DFT results

Crystal & Symmetry & System & Theory & Remark & Result & lab value \\
\hline
β-cristobalite-type GeO2 & I-42d, #122 & - & PBE & doubtful & mh* (harmonic average over directions) 5.682 m_e & - \\
cubic K2SiF6 & - & - & r2SCAN & doubtful & mh* (harmonic average over directions) 5.448 m_e & - \\
rock-salt PbSe & - & +2.25% biaxial strain in the (001) plane & LDA & doubtful: the gap is so narrow that the bands may be inverted & mh* (harmonic average over directions) 0.109 m_e & unstrained PbSe (Fm-3m): hole mass = 0.34 m_e (weighted average) \\
rhombohedral ordered Sc0.5Ga0.5N & R3m, #160 & on the lattice of ScInN2 & rSCAN & - & mh* (harmonic average over directions) 0.793 m_e & - \\
AlAs & - & - & LDA & - & mh* (harmonic average over directions) 0.240 m_e & - \\
trigonal ZnBeS2 & P3m1, #156 & - & LDA & - & mh* (harmonic average over directions) 0.537 m_e & - \\
trigonal Zn2CaP2 & P-3m1, #164 & -3% uniaxial strain along [0001] & LDA (VWN) & - & mh* (harmonic average over directions) 0.231 m_e & - \\
tetragonal Al2ScN3 & I-4m2, #119 & on the lattice of GaAl2N3 & r2SCAN & - & mh* (harmonic average over directions) 1.667 m_e & - \\
trigonal AlSrGeH & P3m1, #156 & +1% biaxial strain in the (0001) plane & PBEsol & - & mh* (harmonic average over directions) 0.609 m_e; Hill shear modulus 41.09 GPa; polycrystalline Young's modulus (Hill) 96.15 GPa; second-order elastic constant C11 135.5 GPa; second-order elastic constant C12 32.91 GPa & - \\
YAlN2 & P3m1 & -2% biaxial strain in the (0001) plane & PBEsol & - & mh* (harmonic average over directions) 1.188 m_e; Hill shear modulus 37.13 GPa; polycrystalline Young's modulus (Hill) 102.8 GPa; second-order elastic constant C11 217.1 GPa; second-order elastic constant C12 96.00 GPa & - \\
half-Heusler CoTiSb & - & - & PBEsol & doubtful & mh* (harmonic average over directions) 0.761 m_e & hole mass = 1.9 m_e (half-Heusler C1b, single crystal, heavy holes, ARPES) \\
tetragonal HfSiO4 & I4_1/amd, #141 & - & PBEsol & - & mh* (harmonic average over directions) 2.322 m_e & - \\